Calculated properties

CuMgP in F-43m, No. 216 by r²SCAN → mean atomic volume 16.2 Å³/atom
V5NiRh6 in Immm by r²SCAN → mean atomic volume 13.2 Å³/atom
BeCsLuSe3 in Cmcm, No. 63 by r2SCAN+rVV10 → mean atomic volume 27.6 Å³/atom
Fe4Sc2Si4Zr in Immm, No. 71 by r²SCAN → mean atomic volume 14.8 Å³/atom
AgSb3Zr5 in P6_3/mcm, No. 193 by r²SCAN → mean atomic volume 21.4 Å³/atom
V2CrRh in P4/mmm by r²SCAN → mean atomic volume 13.5 Å³/atom
Br12Sr3Tl5 in P-62m, No. 189 by r2SCAN+rVV10 → mean atomic volume 34.2 Å³/atom
AmIO in P4/nmm, No. 129 by r2SCAN+rVV10 → mean atomic volume 24.7 Å³/atom [experiment: volume 24.68 Å³/atom (diffraction)]
CuIn3Sc2 in Pmm2, No. 25 by r²SCAN → mean atomic volume 20.9 Å³/atom
Sr2FeGa3 in P63/mmc by r²SCAN → mean atomic volume 22.6 Å³/atom
AlSi5Sr4Zn2 in P-6m2, No. 187 by r²SCAN → mean atomic volume 24.0 Å³/atom
P3Ru4Y in P4/mmm, No. 123 by r²SCAN → mean atomic volume 15.0 Å³/atom